Task: estimate the PET-OMat-S (machine-learned potential) result for HgBe3S2Se2 (Pmm2).
Answer: min. optical phonon freq. at Γ (imag. as negative) 33.35 cm⁻¹

Q: What does optB88-vdW give for cubic Pb3SnTe4 (Pm-3m, No. 221)?
A: The ΔEf is -0.41 eV atom⁻¹.

Q: What does TM give for In2AsSb (C2/m)?
A: The theoretical VBM–CBM gap is 0.00 eV.
In experiments on InAs0.50Sb0.50 (alloy, zinc blende, F-43m), the band gap is 0.11 eV (film, 5 K, magneto-infrared transmission).

Q: What does r2SCAN-L give for Rb2OsO2F4 (C2/m) (+1.5% shear strain between [010] and [100])?
A: The E_strain is 0.207 meV/atom and the shear component of the stress tensor is 0.263 GPa.

Task: estimate the HSE06 result for tetragonal Ga3AgAs2Se2 (P-4m2, No. 115) (+2.4% biaxial strain in the (110) plane).
Answer: lattice parameter a 4.006 angstrom, lattice constant c 12.28 angstrom, ρ 5.271 g/cm³, average distance from each atom to its closest neighbor 2.497 angstrom, d_min(Se–first shell) 2.468 angstrom and first-shell Se bond distance (max.) 2.702 angstrom

Q: What does r2SCAN give for NbO-type WN?
A: The ν_VRH is 0.234, the polycrystalline longitudinal sound velocity is 6.998 km s⁻¹, the aggregate shear-wave velocity VS is 4.123 km s⁻¹ and the Debye temperature (elastic) is 601.6 K.

Task: estimate the mBEEF result for tetragonal Hg2Cd3S5 (I-4m2, No. 119) (remark: doubtful: it includes the strain energy of another functional's geometry).
Answer: ΔEf -0.51 eV atom⁻¹

Q: What does HISS give for tetragonal GaCuSe2 (P-4m2, No. 115)?
A: The volume per atom is 21.8 Å^3/atom.
As measured, GaCuSe2 (I-42d) has a volume of 21.76 Å³/atom (293 K, diffraction).

Task: estimate the r2SCAN result for argutite (GeO2) (+3% shear strain between [001] and [100]).
Answer: theoretical Eg^dir 2.393 eV
As measured, unstrained GeO2 (rutile, P42/mnm) has a band gap of 4.68 eV.

Q: What does BLYP give for monoclinic Pd2Mn (C2/m, No. 12) (remark: not the ground state)?
A: The density of states within about 0.2 eV of the Fermi energy is 0.478 states/eV per atom, the near-EF spin polarization is -9.09 % and the maximum local spin moment is 3.867 μ_B.
Experimentally, Pd2Mn (orthorhombic, Pnma) has an ordered moment of 4 μB (powder, for Mn, sample with 32 at% Mn, neutron diffraction).

Task: estimate the r2SCAN result for 3C-SiC (+2.25% shear strain between [110] and [001]).
Answer: E_strain 4.289 meV/atom and shear component of the stress tensor 5.919 GPa

Task: estimate the PBEsol result for InGaAlP2As (Cm).
Answer: volume per atom 22.7 Å^3/atom

Task: estimate the PBEsol result for orthorhombic CuBaO2 (Cmmm, No. 65).
Answer: theoretical VBM–CBM gap 0.00 eV

Task: estimate the PBEsol result for tetragonal MoVTa10 (I4/mmm, No. 139).
Answer: volume per atom 17.1 Å^3/atom

Task: estimate the r2SCAN result for rhombohedral Al5PAs4 (R3m, No. 160).
Answer: volume per atom 22.4 Å^3/atom

Q: What does HSE06 give for monoclinic TiWN (C2/m, No. 12)?
A: The theoretical VBM–CBM gap is 0.00 eV.